Formula & Symmetry & Case & Method & Result & measured \\
\hline
CrMoO4 & #109 & - & r2SCAN+U & total magnetic moment per atom 0.67 Bohr magnetons per atom & - \\
Mo2SiO7 & #5 & - & r2SCAN+rVV10 & maximum magnetic moment on an individual atom 0.40 Bohr magnetons; saturation magnetisation μ_0M_s 0.00 T; energy of the lowest non-ferromagnetic order relative to the ferromagnetic state -24 meV per magnetic atom & - \\
YAu3P2 & #63 & - & r2SCAN+rVV10 & formation energy from the elements -0.58 eV/atom & - \\
Ca8Ti7SiO24 & P-1 & (101) surface & DFT-r2SCAN & γ_surf 1.23 J/m² & - \\
Y2Mn2Ni & #64 & - & DFT-r2SCAN & formation energy from the elements -0.09 eV/atom & - \\
Na3SmSb2 & #206 & - & r2SCAN+rVV10 & cell volume per atom 32.6 Å3/atom & - \\
HfSiF8 & #62 & - & r2SCAN+rVV10 & total magnetic moment per atom 0.00 Bohr magnetons per atom & - \\
ThRu3B2 & #191 & - & DFT-r2SCAN & formation energy from the elements -0.55 eV/atom & - \\
HgF2 & Fm-3m & (110) surface & DFT-r2SCAN & γ_surf 0.40 J/m² & - \\
Co3ZrO5 & #7 & - & r2SCAN+U & maximum magnetic moment on an individual atom 2.46 Bohr magnetons; energy of the lowest non-ferromagnetic order relative to the ferromagnetic state -55 meV per magnetic atom & - \\
Si3P4 & #62 & - & r2SCAN+rVV10 & total magnetic moment per atom 0.00 Bohr magnetons per atom & - \\
KLaAg6Sc3SbO12 & P312 & - & DFT-r2SCAN & cell volume per atom 15.4 Å3/atom & - \\
Sc3Ni4Pd8In & I4/mmm & double counting: fixed, kelvin: 600 & PBEsol+DMFT at 600 K with a fixed double counting, paramagnetic & Eg (DMFT, paramagnetic) 0.0 eV; m*/m_band (DMFT) 1.60; coefficient of the T-linear electronic heat capacity per formula unit in DMFT 55.4 mJ/(mol K²); largest long-lived local moment along one axis in paramagnetic DMFT 0.30 Bohr magnetons; largest equal-time local moment along one axis in DMFT 1.00 Bohr magnetons & - \\
PO & P-3m1 & - & r2SCAN+rVV10 & cell volume per atom 16.9 Å3/atom & - \\
BiCuP2Se6 & #148 & - & HSE06, with r2SCAN's spin-orbit correction & calculated absorber band gap in the cell 1.51 eV & BiCuP2Se6 (P-31c): band gap = 1.2 eV (powder, 295 K, diffuse reflectance) \\
MgVMo3N6 & P-6c2 & (0001) surface & DFT-PBEsol & γ_surf 2.12 J/m² & - \\